Calculated properties

When InSc$_3$N$_4$ in R$\bar{3}$m is calculated with PBEsol, the static dielectric constant is 47.4.
We ran SevenNet-0+D3(BJ) (machine-learned potential) on 8H-zinc monosulfide and found that its volume is 19.5 Å³/atom. Experimentally, it has a volume of 19.71 Å³/atom (8-layer polytype, diffraction).
When Sn$_4$STe$_3$ in Pm is calculated with optB88-vdW, the formation energy is -0.38 eV/atom.
When Ni$_7$PtSi$_8$ in Cm is calculated with MACE-MPA-0 (machine-learned potential), the volume is 12.5 Å³/atom.
We ran rev-vdW-DF2 on lead monoselenide in Cmcm (under an applied pressure of 2 GPa) and found that its longest distance from Se to its first shell of neighbours is 3.061 Å and its change in volume is -4.765 %.
We ran PBEsol+D3 on Sn$_2$Cu$_3$Ag$_3$ in Pmm2 (-1.5% (100) biaxial strain) and found that its density of states within about 0.2 eV of the Fermi level is 0.265 states/eV per atom.
We ran PBE on HfZr2O6 in P-3m1 (remark: doubtful: it includes the strain energy of another functional's geometry) and found that its formation energy is -3.38 eV/atom.
When YCeAg$_2$Se$_4$ in C2/m is calculated with PBEsol, the net magnetic moment is 0.12 μB/atom.
We ran r2SCAN on Zr$_2$Au in I4/mmm (with the lattice vectors of CuZr$_2$) and found that its mean Fermi velocity is 4.915 10⁵ m/s.
We ran rev-vdW-DF2 on beta-stannous selenide in Cmcm (remark: doubtful: the k-points may have missed a band edge, or a crossing of bands) and found that its calculated smallest direct gap is 0.553 eV. In the lab, SnSe (orthorhombic (GeS-type, Pnma)) shows a smallest direct gap of 1.07 eV (single crystal, 20 K, photoreflectance).
We ran PET-OMat-S+D3(BJ) (machine-learned potential) on Cd4ZnS2Se3 in Imm2 and found that its formation energy is -0.62 eV/atom.
When GeSi$_3$ in Fmm2 is calculated with PBE, the volume is 22.4 Å³/atom.